Calculated properties

## C15 LaPt2 (Fd-3m, no. 227)
vdW-DF3-opt1 results
volume: 19.6 Å3/atom
experimental value: volume = 19.63 Å³/atom (diffraction)

## tetragonal Sr2SeH2 (I4/mmm, no. 139)
r2SCAN+D3(BJ) results
calculated min. direct gap: 2.794 eV

## rhombohedral Ge2BiSbS5 (R3m, no. 160)
r2SCAN+rVV10 results
formation energy: -0.29 eV per atom

## tetragonal PdAl2 intermetallic (I4/mmm, no. 139)
r2SCAN results
volume: 14.9 Å3/atom

## cubic HfNbAl4 intermetallic (F-43m, no. 216)
PET-MAD-S 1.6 (machine-learned potential) results
formation energy: -0.45 eV per atom

## RbBaP (F-43m)
PBEsol results
formation energy: -0.62 eV per atom

## trigonal Sc2AgGa3 intermetallic (P3m1, no. 156), fixed Sc2CuGa3 cell
r2SCAN results
DOS within ~0.2 eV of EF: 0.249 states/eV per atom

## hexagonal hafnium iridium aluminum silicide Hf3IrAl3Si2 (P-62m, no. 189)
MACE-MPA-0 (machine-learned potential) results
bulk modulus K: 153 GPa